Calculations on a Ga atom occupying a Fe lattice site in Fe-Co-Ni compound FeCo$_{2}$Ni (P4/mmm, #123) (1 out of 8) with PBEsol yield a lattice constant a of 3.475 Å, a lattice constant c of 3.514 Å, a mean distance from the doped site to its 12 nearest neighbours of 2.493 Å and a change in volume per atom of 0.372 %.

With r2SCAN, we obtain for Cs3BAs2 (C2/c) a lattice constant a of 10.10 Å, a lattice constant b of 9.945 Å, a lattice constant c of 10.15 Å, a density of 3.883 g/cm³, a mean distance to the nearest neighbour of 2.690 Å and a β of the conventional cell of 110.3 °. In experiments on Cs3BAs2 (monoclinic), the density is 3.929 g/cm³ (single crystal, X-ray density).

With r2SCAN, we obtain for Ge substituting for C (3-fold site) in CsC2N5 (C2/c) (25% Ge) a lattice constant a of 8.468 Å, a lattice constant b of 11.68 Å, a lattice constant c of 7.016 Å, a mean distance from the doped site to its 3 nearest neighbours of 1.825 Å and a change in volume per atom of 6.851 %.

Calculations on a Sn atom occupying a S lattice site in zinc-blende BeS (F-43m, #216) (1 out of 16) with r2SCAN yield a lattice constant a of 4.925 Å, a mean distance from the doped site to its 4 nearest neighbours of 2.410 Å and a change in volume per atom of 3.244 %.

Calculations on a Br atom occupying an I lattice site (3-fold site) in platinum lead bismuth iodide PtPbBi$_{6}$I$_{12}$ (R-3, #148) (1 out of 24) with r2SCAN+D3(BJ) yield a lattice constant a of 15.98 Å, a lattice constant c of 11.02 Å, a mean distance from the doped site to its 3 nearest neighbours of 3.055 Å and a change in volume per atom of -0.452 %.

With r2SCAN, we obtain for a Lu atom occupying an Y lattice site (next to 1 C, 2 P and 3 S) in Y$_{8}$CP$_{3}$S$_{4}$ (R-3m, #166) (1 out of 16) a lattice constant a of 7.822 Å, a lattice constant c of 19.26 Å, a mean distance from the doped site to its 6 nearest neighbours of 2.743 Å and a change in volume per atom of -0.498 %.

Calculations on Ca substituting for Sr (next to 6 Au and 12 Pd) in Sr2Pd5Au5 (Pmmm) (1 in 4) with r2SCAN yield a lattice constant a of 4.488 Å, a lattice constant b of 5.507 Å, a lattice constant c of 9.592 Å, a mean distance from the doped site to its 18 nearest neighbours of 3.405 Å and a change in volume per atom of -0.882 %.

Calculations on the Ba-Au-Sn compound Ba$_{3}$Au$_{9}$Sn$_{2}$ (C2/m, #12) with r2SCAN yield a lattice constant a of 15.26 Å, a lattice constant b of 9.907 Å and a lattice constant c of 4.803 Å.

With r2SCAN+rVV10, we obtain for a Hf atom occupying an In lattice site (site 2 of 2) in indium telluride In$_{3}$Te$_{4}$ (R-3m, #166) (1 out of 12) a lattice constant a of 4.270 Å, a lattice constant c of 41.31 Å, a mean distance from the doped site to its 6 nearest neighbours of 2.926 Å and a change in volume per atom of 0.177 %.

Calculations on the barium titanium oxide BaTiO$_{3}$ (P2$_{1}$/m, #11) with HSE06 yield a lattice constant a of 5.685 Å, a lattice constant b of 5.339 Å and a lattice constant c of 6.710 Å.

With r2SCAN, we obtain for Be$_{2}$Zn$_{5}$S$_{4}$Se$_{3}$ (R3m, #160) a lattice constant a of 3.793 Å and a lattice constant c of 65.33 Å.

Calculations on a Fe atom occupying a Zn lattice site (next to 1 Se and 3 Te) in MgZn$_{3}$Se$_{2}$Te$_{2}$ (P3m1, #156) (1 out of 12) with r2SCAN yield a lattice constant a of 4.204 Å, a lattice constant c of 13.98 Å, a mean distance from the doped site to its 4 nearest neighbours of 2.573 Å and a change in volume per atom of -0.020 %.

Calculations on a N atom occupying an O lattice site (site 1 of 3) in strontium niobium oxide SrNb$_{2}$O$_{6}$ (C2/m, #12) (1 out of 18) with r2SCAN yield a lattice constant a of 10.11 Å, a lattice constant b of 3.879 Å, a lattice constant c of 7.529 Å, a mean distance from the doped site to its nearest neighbour of 1.888 Å and a change in volume per atom of 0.623 %.

Calculations on a (010) film of BaSi2 (about 8 Å thick) with PBEsol yield a lattice constant a of 7.171 Å, a lattice constant b of 12.14 Å, a mean distance to the nearest neighbour of 2.642 Å and a height between the outermost atoms of 6.658 Å.

With r2SCAN, we obtain for AlB2-type HfB$_{2}$ a lattice constant a of 3.134 Å, a lattice constant c of 3.477 Å, a density of 11.23 g/cm³, a mean distance to the nearest neighbour of 2.043 Å and a mean distance from B to its 3 nearest neighbours of 1.809 Å. Experimentally, HfB2 (P6/mmm) has a = 3.142, c = 3.476 Å and a density of 11.19 g/cm³.

With PBEsol, we obtain for PdZnF4 (I-4) a lattice constant a of 6.516 Å and a lattice constant c of 4.372 Å.

Calculations on the calcium silver gold arsenide Ca$_{2}$AgAuAs$_{2}$ (P-6m2, #187) with r2SCAN yield a lattice constant a of 4.432 Å, a lattice constant c of 7.884 Å, a density of 6.620 g/cm³, a mean distance to the nearest neighbour of 2.782 Å and a shortest distance between two atoms of 2.559 Å.

Calculations on the strontium calcium palladium antimonide Sr$_{2}$CaPd$_{4}$Sb$_{3}$ (P-4m2, #115) with r2SCAN yield a lattice constant a of 4.635 Å and a lattice constant c of 11.13 Å.

Calculations on Ga substituting for Ge (3-fold site) in La2Pt2Ge3 (P21/m) (1 in 12) with r2SCAN yield a lattice constant a of 4.410 Å, a lattice constant b of 7.152 Å, a lattice constant c of 9.621 Å, a mean distance from the doped site to its 3 nearest neighbours of 2.535 Å and a change in volume per atom of 0.103 %.

With r2SCAN, we obtain for the Y-Ag-Zn-Al compound Y$_{2}$AgZn$_{4}$Al$_{3}$ (P-4m2, #115) a lattice constant a of 4.159 Å and a lattice constant c of 10.74 Å.

With r2SCAN, we obtain for Mg5Zn3O8 (R-3m) a lattice constant a of 2.990 Å and a lattice constant c of 58.62 Å.

With r2SCAN, we obtain for Ga5AlN3As3 (P31m) a lattice constant a of 6.176 Å, a lattice constant c of 5.995 Å, a density of 5.386 g/cm³, a mean distance to the nearest neighbour of 2.090 Å and a shortest distance between two atoms of 1.955 Å.

Calculations on an As atom occupying a S lattice site (site 3 of 4) in Ca$_{2}$GeS$_{4}$ (P2$_{1}$, #4) (1 out of 16) with HSE06 yield a lattice constant a of 6.578 Å, a lattice constant b of 6.788 Å, a lattice constant c of 7.716 Å, a mean distance from the doped site to its nearest neighbour of 2.371 Å and a change in volume per atom of 1.203 %.

Calculations on Ti2AlC MAX phase (P63/mmc) with r2SCAN yield a lattice constant a of 3.055 Å and a lattice constant c of 13.72 Å. Measurements on it find a = 3.04, c = 13.6 Å (MAX phase).

Calculations on a Cd atom occupying an In lattice site (next to 12 Cu, 1 In and 3 Mg) in Mg-Cu-In compound MgCu$_{8}$In$_{3}$ (Cm, #8) (1 out of 9) with r2SCAN yield a lattice constant a of 8.588 Å, a lattice constant b of 4.952 Å, a lattice constant c of 8.615 Å, a mean distance from the doped site to its 16 nearest neighbours of 2.929 Å and a change in volume per atom of -0.072 %.

Calculations on a Sn atom occupying a Zr lattice site in zirconium telluride ZrTe$_{5}$ (Cmcm, #63) (1 out of 6) with r2SCAN+D3(BJ) yield a lattice constant a of 4.036 Å, a lattice constant b of 14.99 Å, a lattice constant c of 13.72 Å, a mean distance from the doped site to its 8 nearest neighbours of 3.206 Å and a change in volume per atom of 2.417 %.

With r2SCAN, we obtain for an Au atom occupying a Zn lattice site in ordered CaMg$_{1.5}$Zn$_{0.5}$ (R-3m, #166) (1 out of 4) a lattice constant a of 6.045 Å, a lattice constant c of 14.60 Å, a mean distance from the doped site to its 6 nearest neighbours of 2.950 Å and a change in volume per atom of -0.843 %.

With r2SCAN, we obtain for GaBP$_{2}$ (P3m1, #156) a lattice constant a of 3.508 Å and a lattice constant c of 11.84 Å.

Calculations on the titanium tungsten aluminum carbide Ti$_{2}$W$_{2}$AlC$_{3}$ (P-6m2, #187) with r2SCAN yield a lattice constant a of 3.050 Å and a lattice constant c of 23.68 Å.

With PBEsol, we obtain for SrAuSbTe$_{3}$ (P2$_{1}$/m, #11) a lattice constant a of 8.769 Å, a lattice constant b of 4.382 Å and a lattice constant c of 9.634 Å.

Calculations on the niobium titanium telluride NbTi$_{2}$Te$_{6}$ (C2/m, #12) with r2SCAN+D3(BJ) yield a lattice constant a of 17.49 Å, a lattice constant b of 3.727 Å, a lattice constant c of 8.146 Å, a density of 6.358 g/cm³, a mean distance to the nearest neighbour of 2.765 Å and a β of the conventional cell of 110.2 °.

Calculations on Lu substituting for Ca in CaZnO2 (Pnma) (1 in 8) with r2SCAN yield a lattice constant a of 5.588 Å, a lattice constant b of 3.190 Å, a lattice constant c of 10.71 Å, a mean distance from the doped site to its 7 nearest neighbours of 2.335 Å and a change in volume per atom of 0.418 %.